Simulation summary

* Co₄Ni₆CuAg (space group I4/mmm): EAM (force field) volume per atom 11.7 Å^3/atom
* silver aluminium telluride (space group I4̄2d), -1.6% [110] uniaxial strain: r2SCAN meta-GGA volume per atom 30.6 Å^3/atom; vs observed: unstrained AgAlTe2 (I-42d): volume 29.31 Å³/atom (diffraction)
* Mg₃Cd₃Se₂Te₄ (space group P3m1), biaxially strained by -0.5% in the (0001) plane: DFT (PBEsol) volume per atom 31.2 Å^3/atom
* Mg3V2O8 (space group Cmce), -1% biaxial strain in the (001) plane: GAM volume per atom 11.3 Å^3/atom
* ordered Mg₀.₅Zn₀.₅O (space group Pmn2₁): TPSS volume per atom 12.6 Å^3/atom
* Al₂NP (space group P3m1): r2SCANh volume per atom 14.9 Å^3/atom
* ScPt₂Zn₃ (space group P6/mmm), biaxially strained by +1% in the (0001) plane: r2SCAN+D3(BJ) volume per atom 16.0 Å^3/atom
* ordered K₀.₅Li₁.₅O (space group Pn3̄m): DFT-LDA volume per atom 12.4 Å^3/atom
* Ba2LaTaO6 (space group C2/m), at 10 GPa: HSE06 hybrid DFT volume per atom 15.1 Å^3/atom
* Pb₄CdTe₅ (space group I4/mmm): optB88-vdW volume per atom 35.2 Å^3/atom
* Ga₂Se₂Te (space group I4₁md): DFT (PBEsol) volume per atom 28.2 Å^3/atom; vs observed: volume 28.26 Å³/atom (diffraction)
* Y₂ScInN₄ (space group Cmmm), -1% [010] uniaxial strain: rVV10 volume per atom 13.8 Å^3/atom
* MoPt₃ (space group P6₃/mmc): GAM volume per atom 15.6 Å^3/atom
* MgCu₂SnOSe₃ (space group Cm): MACE-MPA-0 (machine-learned potential) volume per atom 21.2 Å^3/atom
* Rb₄TlF₅ (space group I4): r2SCAN meta-GGA volume per atom 22.2 Å^3/atom
* cobalt disilicide (space group Cmce): HSE06 hybrid DFT volume per atom 12.1 Å^3/atom; vs observed: CoSi2 (Fm-3m): volume 12.87 Å³/atom (diffraction)